Calculated properties

[rMS-RPBEl] SnGe₆Si in Cm, neutral tin vacancy defect (VSn) (next to 2 Ge and 2 Si), pure-element reservoirs, 32-atom supercell (remark: doubtful: it includes the strain energy of another functional's geometry): formation energy = 2.70 eV
[r²SCAN] monazite LaCrO₄: lattice constant a = 6.683 Å, lattice constant b = 7.223 Å, lattice constant c = 8.348 Å, β of the conventional cell = 125.2 °; vs observed: b = 7.235 Å (powder, X-ray Rietveld refinement, on the paper's own axes)
[HSE] MgMo₄Ir₅ in P4/mmm, (101) face, slab thickness = 11.0 Å (remark: doubtful: it includes the strain energy of another functional's geometry): surface energy = 3.07 J/m2
[LDA] CaZn₂Al₂ in P4/nmm, (110) face, slab thickness = 6.2 Å (remark: doubtful): density of states within about 0.2 eV of the Fermi level = 0.541 states/eV per atom
[EV93] Mg₂AlGa₃O₈ in Cm: mean electronic relative permittivity = 3.449, long-wavelength refractive index (mean over directions) = 1.857
[GGA-PBEsol] Pt3NiAl5 in P3m1, (11-20) surface, 6.2 Å film: surface energy = 1.50 J/m2
[MS1] Nb₈Au in I4/mmm, (101) face, slab thickness = 12.7 Å: density of states within about 0.2 eV of the Fermi level = 0.994 states/eV per atom
[r²SCAN+rVV10] PtZn₃ in Pm-3m, cobalt substitutional on platinum (CoPt), 1-in-8 replacement: substitution energy = 1.74 eV
[r²SCAN] Ru6Al5P in Immm, (001) surface, 12.5 Å film: surface energy = 2.46 J/m2
[r²SCAN] LaLuO₃ in P6₃/mmc, (11-20) face, slab thickness = 7.6 Å: electron affinity = 1.43 eV
[MACE-MPA-0 (machine-learned potential)] Al₆C₃N₂ in R-3m, rhenium substitutional on aluminum (ReAl) (next to 1 N), 1-in-24 replacement: substitution energy = 3.09 eV
[HSE] PdSnS in P2₁3: calculated smallest direct gap = 0.718 eV
[r²SCAN] BaMnAlIn₂ in P4/mmm: elastic Debye temperature = 285.0 K
[HSE] Ta3B2As in P63/mmc, neutral Ta interstitial, 36-atom cell: density of states within about 0.4 eV of the Fermi level = 0.187 states/eV per atom
[r²SCAN] MgAgF₄ in P2₁/c, neutral oxygen interstitial defect (Oᵢ), supercell of 24 atoms: density of states within about 0.4 eV of the Fermi level = 0.283 states/eV per atom
[rev-vdW-DF2] AuNiSb in F-43m, platinum substitutional on gold (PtAu), 1-in-8 replacement: density of states within about 0.4 eV of the Fermi level = 0.572 states/eV per atom